{"formula": "monoclinic ordered HfS₀.₅Se₁.₅", "sg": "Cm", "xc": "rev-vdW-DF2", "volume [Å³/atom]": 24.2}
{"formula": "Ga6N5P", "sg": "Cm", "case": "+4.5% biaxial strain in the (001) plane", "xc": "MACE-MPA-0 (machine-learned potential)", "volume [Å³/atom]": 13.8}
{"formula": "rock-salt CaS", "sg": "Fm-3m", "xc": "GGA-PBE", "volume [Å³/atom]": 23.3, "experiment": "volume 23.03 Å³/atom (diffraction)"}
{"formula": "tetragonal PbSiS₄", "sg": "I4̄", "case": "under 3 GPa", "xc": "GGA-PBEsol", "volume [Å³/atom]": 22.2}
{"formula": "trigonal InBNSb", "sg": "P3m1", "xc": "r²SCAN", "volume [Å³/atom]": 17.4}
{"formula": "tetragonal MnCo₄Ni₃", "sg": "P4̄m2", "case": "ε_biax = +0.8% in the (100) plane", "xc": "PET-OMat-S (machine-learned potential)", "volume [Å³/atom]": 11.1}
{"formula": "orthorhombic ordered Zr₀.₅Ti₀.₅O₂", "sg": "Cmmm", "case": "ε_biax = -0.8% in the (100) plane", "xc": "GGA-PBEsol", "volume [Å³/atom]": 11.4}
{"formula": "monoclinic LiCuO₂", "sg": "C2/m", "xc": "GGA-PBEsol", "volume [Å³/atom]": 9.3}
{"formula": "NbTiC", "sg": "P3m1", "xc": "GGA-PBE", "volume [Å³/atom]": 13.6}
{"formula": "antifluorite lithium sulfide", "xc": "GGA-PBE", "volume [Å³/atom]": 15.4, "experiment": "volume 15.62 Å³/atom (diffraction)"}
{"formula": "trigonal ordered CdS₀.₅Se₀.₅", "sg": "P3m1", "case": "uniaxial [0001] strain of +1%", "xc": "revTPSS", "volume [Å³/atom]": 27.5}
{"formula": "CdI2-type hafnium disulfide", "xc": "MACE-MPA-0+D3(BJ) (machine-learned potential)", "volume [Å³/atom]": 21.6}
{"formula": "orthorhombic LiLaSnP₂", "sg": "Pmmm", "xc": "GGA-PBE", "volume [Å³/atom]": 21.7}
{"formula": "cubic Li₂AuBi", "sg": "F4̄3m", "xc": "r2SCAN+SOC", "volume [Å³/atom]": 19.1, "experiment": "volume 18.38 Å³/atom (diffraction)"}
{"formula": "Ba2BiTaO6", "sg": "R-3", "xc": "SevenNet-l3i5 (machine-learned potential)", "volume [Å³/atom]": 16.2}
{"formula": "rhombohedral SbScSe₂Te", "sg": "R3m", "xc": "PBE+D3(BJ)", "volume [Å³/atom]": 26.2}
{"formula": "Na3ScAs2", "sg": "Cmmm", "xc": "GGA-PBE", "volume [Å³/atom]": 30.3}
{"formula": "orthorhombic HfMoTiN₃", "sg": "Imm2", "xc": "GGA-PBEsol", "volume [Å³/atom]": 10.2}
{"formula": "cubic palladium diselenide", "xc": "PW91", "volume [Å³/atom]": 20.8, "experiment": "PdSe2 (Pbca): volume 21.20 Å³/atom (diffraction)"}
{"formula": "B2 lithium auride", "case": "ε_biax = +1% in the (111) plane", "xc": "PW91", "volume [Å³/atom]": 15.7}
{"formula": "tetragonal CaSc₂Sn₂", "sg": "P4mm", "xc": "GGA-PBEsol", "volume [Å³/atom]": 33.9}
{"formula": "PbSnSb2", "sg": "R3m", "case": "at 1 GPa", "xc": "PBE+D3(BJ)", "volume [Å³/atom]": 38.6}
{"formula": "tetragonal BaCaSn₂O₆", "sg": "I4̄2m", "xc": "rigid-ion Morse (force field)", "volume [Å³/atom]": 13.3}
{"formula": "K2AuSbCl6", "sg": "Fm-3m", "xc": "GGA-PBEsol", "volume [Å³/atom]": 28.7}
{"formula": "tetragonal ordered ZnSe₀.₈Te₀.₂", "sg": "I4̄m2", "xc": "Stillinger-Weber (force field)", "volume [Å³/atom]": 24.0}
{"formula": "rhombohedral RuCo₄Si₁₀", "sg": "R3̄m", "case": "uniaxial [0001] strain of -3%", "xc": "GGA-PBE", "volume [Å³/atom]": 13.2}
{"formula": "cubic Cs₂KSbI₆", "sg": "Fm3̄m", "xc": "GGA-PBEsol", "volume [Å³/atom]": 49.0}
{"formula": "rhombohedral ScAlO₃ (scandium aluminate)", "sg": "R32", "case": "ε_biax = +2% in the (0001) plane", "xc": "PET-OMAD-S+D3(BJ) (machine-learned potential)", "volume [Å³/atom]": 10.1, "experiment": "unstrained ScAlO3 (Pnma): volume 9.30 Å³/atom (283 K, diffraction)"}
{"formula": "α-copper indium diselenide", "xc": "GGA-PBEsol", "volume [Å³/atom]": 24.0, "experiment": "volume 24.26 Å³/atom (diffraction)"}
{"formula": "Ti3Pt2CuAl6", "sg": "Imm2", "xc": "TPSS", "volume [Å³/atom]": 15.0}
{"formula": "B20 nickel monosilicide", "xc": "PET-MAD-S 1.6 (machine-learned potential)", "volume [Å³/atom]": 11.2, "experiment": "NiSi (Pnma): volume 12.15 Å³/atom (diffraction)"}
{"formula": "monoclinic In₆PNAs₂Sb₂", "sg": "Cm", "xc": "PET-OMat-S (machine-learned potential)", "volume [Å³/atom]": 28.4}